Calculated properties

## FeB-type TiSi [Pnma]
r2SCAN+rVV10//rev-vdW-DF2 results
heat of formation: -0.83 eV atom⁻¹
experiment: formation enthalpy = -39.2 kcal/mol (orthorhombic)

## Mo3Al [Pm-3n, No. 223]
PBEsol on rescaled r2SCAN geometries results
heat of formation: -0.24 eV atom⁻¹

## Ta2Si [I4/mcm, No. 140]
optB88-vdW//rev-vdW-DF2 results
heat of formation: -0.46 eV atom⁻¹
experiment: formation enthalpy = -30.7 kcal/mol (tetragonal)

## NiH [Fm-3m]
RPBE//rev-vdW-DF2 results
remark: not checked against measurements
heat of formation: 0.04 eV atom⁻¹
experiment: formation enthalpy = -4.4 kJ/mol, or -0.0228 eV/atom

## HfZn22 [Fd-3m]
RPBE//rev-vdW-DF2 results
remark: not checked against measurements
heat of formation: -0.04 eV atom⁻¹

## Co3O4 [Fd-3m, No. 227]
RPBE//rev-vdW-DF2 results
remark: not checked against measurements; open d shells are described poorly without a U
heat of formation: -0.86 eV atom⁻¹
experiment: formation enthalpy = -866.1 kJ/mol (298 K)

## WI2 [Cmce, No. 64]
rev-vdW-DF2 results
remark: not checked against measurements
heat of formation (from solid W and I₂ gas): -0.43 eV atom⁻¹

## TiSi2 [Cmcm, No. 63]
r²SCAN results
heat of formation: -0.54 eV atom⁻¹
experiment: TiSi2 (Fddd): formation enthalpy = -171 kJ/mol (solute-solvent drop calorimetry)